First-principles data

formula  symmetry  case  method  remark  result  lab value
rhombohedral Sb₂Se₂Te  R3̄m  under an applied pressure of 1 GPa  TPSSh  -  computed smallest direct gap 0.761 eV  -
triclinic ScICl  P1  -1.5% equibiaxial strain in (001)  rev-vdW-DF2  -  volume 27.9 Å³ per atom  -
Rh5Cu2  Immm  -  GGA-PBEsol  -  volume 13.0 Å³ per atom  -
Ti2TaMoRh2  P4mm  -  r²SCAN  -  formation energy -0.41 eV per atom  -
orthorhombic Sc-Pd-Ga compound ScPd₂Ga  Cmcm  -  HSE  -  computed band gap 0.00 eV  -
trigonal V₂Ta₄C₃N₃  P3m1  -  PET-OMat-S (machine-learned potential)  -  elastic constant C44 135.4 GPa; Poisson's ratio (Hill average) 0.264; longitudinal speed of sound in a polycrystal 6.792 km/s; transverse speed of sound in a polycrystal 3.846 km/s; elastic Debye temperature 581.6 K  -
orthorhombic uranium digermanide (UGe₂)  Cmmm  +4.5% equibiaxial strain in (100)  GGA-PBEsol  -  lattice constant a 3.899 Å; lattice constant b 14.23 Å; lattice constant c 4.365 Å; density 10.51 g/cm³; mean distance to the nearest neighbour 2.815 Å; shortest distance from U to its first shell of neighbours 2.869 Å  UGe2 (orthorhombic, Cmmm): a = 4.04, c = 4.12 Å (Cmmm setting, on the paper's own axes)
orthorhombic MgCd₃Se₂Te₂  Cmm2  -  GGA-PBEsol  -  onset of strong absorption (10 per μm) 2.375 eV; reflectance at 589 nm 26.12 %; refractive index at 589 nm 3.074; refractive index at 193 nm 1.707; extinction coefficient at 193 nm 2.262  -
tetragonal cobalt nickel nitride Co₄Ni₄N  I4/mmm  +3.6% uniaxial deformation along [001]  HSE  doubtful  volume 11.2 Å³ per atom  -
tetragonal Ag-Cu-Bi compound AgCuBi  I4/mmm  -  r²SCAN  -  volume 20.2 Å³ per atom  -
hexagonal tantalum niobium molybdenum phosphide Ta₂Nb₂MoP₅  P6̄m2  -0.75% uniaxial deformation along [112̄0]  GGA-PBEsol  -  density of states within about 0.4 eV of the Fermi level 0.297 states/eV per atom; energy relative to the unstrained cell 0.716 meV/atom; uniaxial stress, positive in tension -1.863 GPa  -
rhombohedral rubidium potassium lithium arsenide RbK₄LiAs₂  R3̄m  -  HSE  -  computed smallest direct gap 1.227 eV  -
tetragonal palladium selenide Pd₄Se  P4̄2₁c  -  GGA-PBEsol  -  formation energy -0.17 eV per atom  -
tetragonal Cd₂ZnGe₂O₇  P4̄2₁m  -  GGA-PBEsol  doubtful  hole mass (harmonic mean over directions) 3.426 m_e  -
MoMnCo6  P-6m2  -  r²SCAN  doubtful  formation energy 0.15 eV per atom  -
monoclinic scandium dioxide (ScO₂)  C2/m  -2.4% equibiaxial strain in (001)  BLYP  doubtful  hole mass (harmonic mean over directions) 2.304 m_e  -
tetragonal manganese palladium silicide MnPd₅Si  P4/mmm  +1.2% equibiaxial strain in (001)  GGA-PBEsol  -  net magnetic moment 0.57 μB per atom  -
cubic germanium ditelluride (GeTe₂)  Pa3̄  at the lattice parameters of PbTe₂  MN12-SX  -  computed smallest direct gap 1.221 eV  -
tetragonal Ag-Zn-Al compound Ag₅Zn₄Al  P4/mmm  -  GGA-PBEsol  -  volume 15.3 Å³ per atom  -
rhombohedral Ga₂Al₅As₂Sb₅  R3m  -  r²SCAN  -  formation energy -0.31 eV per atom  -
monoclinic titanium tin selenide Ti₂SnSe₆  C2/m  -  r2SCAN+rVV10  -  formation energy -0.98 eV per atom  -
MgCdZn2O4  Pm  -1% biaxial strain in the (010) plane  GGA-PBEsol  doubtful: the k-mesh, or the interpolation on it, may be too coarse  mean electronic relative permittivity 5.081  -
tetragonal Ta-Co compound Ta₄Co₅  I4/mmm  -  EAM (force field)  -  lowest optical phonon at the zone centre (negative if imaginary) 102.8 cm⁻¹  -
NbS2  P63/mmc  -  r2SCAN+D3(BJ)  -  density of states within about 0.4 eV of the Fermi level 0.573 states/eV per atom  -
hexagonal LaHI₂  P6₃/mmc  -  HSE12s  -  computed band gap 3.96 eV  -
orthorhombic barium strontium mercury phosphide BaSrHgP₂  Cmc2₁  -  SevenNet-l3i5 (machine-learned potential)  -  lowest optical phonon at the zone centre (negative if imaginary) 43.93 cm⁻¹  -
Co4Pt5Cd  P4/mmm  -  LDA  -  density of states within about 0.2 eV of the Fermi level 1.047 states/eV per atom; spin polarisation near the Fermi level -53.82 %; shear modulus (Hill average) 106.0 GPa; Young's modulus (Hill average) 278.8 GPa; elastic constant C11 456.4 GPa; elastic constant C12 121.8 GPa  -
tetragonal U-Co-Ga compound UCoGa₅  P4/mmm  +2% uniaxial deformation along [001]  GGA-PBEsol  -  volume 16.6 Å³ per atom  unstrained UCoGa5 (P4/mmm): volume 17.21 Å³/atom (diffraction)
V8CrMo3  C2/m  -  MACE-MPA-0 (machine-learned potential)  -  formation energy -0.05 eV per atom  -
monoclinic silver phosphide Ag₃P₁₁  Cm  -1.5% equibiaxial strain in (001)  HSE  -  computed smallest direct gap 1.904 eV  -
monoclinic WMoSSe₃  P2₁/m  under an applied pressure of 1.5 GPa  vdW-DF2  doubtful  mean electron effective mass 0.80 electron masses  -
orthorhombic lanthanum gold sulfide LaAuS₂  Pnnm  -  MACE-MPA-0 (machine-learned potential)  -  lowest optical phonon at the zone centre (negative if imaginary) 43.54 cm⁻¹  -